First-principles data

Q: What does PBE+D3(BJ) give for Sn5ZnO6 (#6)?
A: The volume per atom is 17.5 Å³ per atom.

In experiments on BiScO3 (C2), the volume is 13.73 Å³/atom (diffraction).
Task: estimate the MACE-MPA-0 (machine-learned potential) result for BiScO3 (#221).
Answer: volume per atom 13.6 Å³ per atom

Experimentally, LaS (Fm-3m) has a volume of 25.08 Å³/atom (diffraction).
Q: What does GGA-PBE give for rock-salt LaS?
A: The volume per atom is 25.4 Å³ per atom.

Task: estimate the rev-vdW-DF2 result for Ge2SiC (P3m1) (at 0.5 GPa).
Answer: volume per atom 16.4 Å³ per atom

Measurements on unstrained BiTe (P-3m1) find a volume of 33.89 Å³/atom (diffraction).
Q: What does PBE+D3(BJ) give for BiTe (P-3m1) (-1% biaxial strain in the (0001) plane)?
A: The volume per atom is 33.2 Å³ per atom.

Task: estimate the PET-OMat-S (machine-learned potential) result for Sn3Si5 (#215).
Answer: volume per atom 25.8 Å³ per atom

Q: What does optB88-vdW give for GaSb?
A: The volume per atom is 29.8 Å³ per atom.

Task: estimate the GGA-PBEsol result for TaV5CN5 (#156).
Answer: volume per atom 8.9 Å³ per atom

Q: What does PET-OMat-S (machine-learned potential) give for PtIr3Ge4 (#6)?
A: The volume per atom is 16.2 Å³ per atom.

Q: What does r²SCAN give for ZrSi3C2Ge2 (#35) (at 5 gigapascals)?
A: The volume per atom is 15.2 Å³ per atom.

Task: estimate the PBE+D4+SOC result for Hg2STe (#115) (+0.5% [001] uniaxial strain).
Answer: volume per atom 30.2 Å³ per atom

Task: estimate the GGA-PBEsol result for CdZn3Se2Te2 (Pm) (-1.2% biaxial strain in the (001) plane).
Answer: volume per atom 26.0 Å³ per atom

Task: estimate the SevenNet-0 (machine-learned potential) result for Cd2InAl3O8 (Cm).
Answer: volume per atom 11.8 Å³ per atom

Task: estimate the GGA-PBE result for SnSiC2 (I-42d).
Answer: volume per atom 13.1 Å³ per atom

Q: What does LDA give for LaAl4 (#139)?
A: The volume per atom is 20.3 Å³ per atom.

Q: What does GGA-PBE give for CsGaF4 (#119)?
A: The volume per atom is 21.8 Å³ per atom.

Task: estimate the GGA-PBE result for NbTa (#221).
Answer: volume per atom 18.3 Å³ per atom

Measurements on Mo (Im-3m) find a volume of 15.58 Å³/atom (diffraction).
Task: estimate the r2SCAN+D3(BJ) result for Mo (Im-3m).
Answer: volume per atom 15.4 Å³ per atom

Task: estimate the GFN1-xTB (tight binding) result for InGa6AlN8 (#8) (-3% [100] uniaxial strain).
Answer: volume per atom 13.2 Å³ per atom

Q: What does LDA give for PbZnS2 (#187)?
A: The volume per atom is 26.1 Å³ per atom.

Task: estimate the GGA-PBE result for PbSnO2 (#160) (ε_biax = +3% in the (0001) plane).
Answer: volume per atom 19.4 Å³ per atom

Q: What does Tersoff (force field) give for Ge2Si (#44) (at 2 gigapascals)?
A: The volume per atom is 21.2 Å³ per atom.

Task: estimate the PET-OMat-S (machine-learned potential) result for GeSnC2 (#160).
Answer: volume per atom 14.8 Å³ per atom

Task: estimate the GGA-PBE result for V4Ni8CuB2 (#121).
Answer: volume per atom 11.4 Å³ per atom